When Sc3PtSi3 in Pnma is calculated with r2SCAN, the calculated bandgap energy is 0.0 eV. We ran HSE06 on LiCa3RuO6 in R-3c and found that its calculated bandgap energy is 2.9 eV. We ran HSE06 on anticotunnite sodium monosulfide and found that its calculated bandgap energy is 3.1 eV. When wurtzite-derived zinc antimony nitride is calculated with HSE06, the calculated bandgap energy is 1.5 eV. Measurements on Zn2SbN3 (alloy, P63mc) find a band gap of 1.55 eV (film, 4.25 K, near-band-edge photoluminescence). We ran HSE06 on Zr2N2Se in P63/mmc and found that its calculated bandgap energy is 1.1 eV. When γ-sodium hexafluorozirconate(IV) is calculated with PBE0, the calculated bandgap energy is 9.7 eV. When Hf2ZrN4 in Cmcm is calculated with r2SCAN, the calculated bandgap energy is 0.2 eV. We ran r²SCAN+rVV10 on CuGa3P2Se2 in Fmm2 and found that its calculated bandgap energy is 0.7 eV. We ran DD-r²SCANH with spin-orbit coupling on Mg2Ge3O8 in C2/m and found that its calculated bandgap energy is 7.0 eV. When BaZnAsF in P4/nmm is calculated with DD-r²SCANH with spin-orbit coupling, the calculated bandgap energy is 1.2 eV. When ReO3-type calcium zirconium hexafluoride is calculated with an optimally tuned hybrid with spin-orbit coupling, the calculated bandgap energy is 13.0 eV. We ran HSE06 on Rb2CuTaTe4 in Fddd and found that its calculated bandgap energy is 1.5 eV. When Tl5Bi in C2/m is calculated with r²SCAN+rVV10, the calculated bandgap energy is 0.0 eV. When Ba3ZnO4 in Pnma is calculated with r²SCAN+rVV10, the calculated bandgap energy is 3.5 eV. When Ga3BN4 in Pmn21 is calculated with HSE06, the calculated bandgap energy is 4.0 eV. We ran r²SCANh on NdBi3O6 in R3 (remark: 4f levels left out) and found that its calculated bandgap energy is 3.4 eV. We ran r²SCAN0 on Ba2LuBiO6 in R-3 and found that its calculated bandgap energy is 4.8 eV. When Fe5SiO8 in R3m is calculated with r²SCAN+U, the calculated bandgap energy is 0.9 eV. When MgZnSe2 in P-4m2 is calculated with HSE06, the calculated bandgap energy is 3.0 eV. When V2Te2O9 in Fdd2 is calculated with HSE06, the calculated bandgap energy is 3.8 eV. In the lab, V2Te2O9 (Fdd2) shows an optical gap of 2.0 eV (roughly, from the cutoff near 620 nm, at an unstated temperature, by optical transmission, on a single crystal). When half-Heusler ScRhTe is calculated with DD-RSH-CAM with spin-orbit coupling, the calculated bandgap energy is 0.8 eV. We ran HSE06 on PbNd3O6 in R-3 (remark: 4f levels left out) and found that its calculated bandgap energy is 2.9 eV. When alpha-diterbium trisulfide is calculated with HSE06+D3 (remark: 4f levels left out), the calculated bandgap energy is 1.1 eV. When Rb2SiS3 in C2/m is calculated with HSE06, the calculated bandgap energy is 3.9 eV.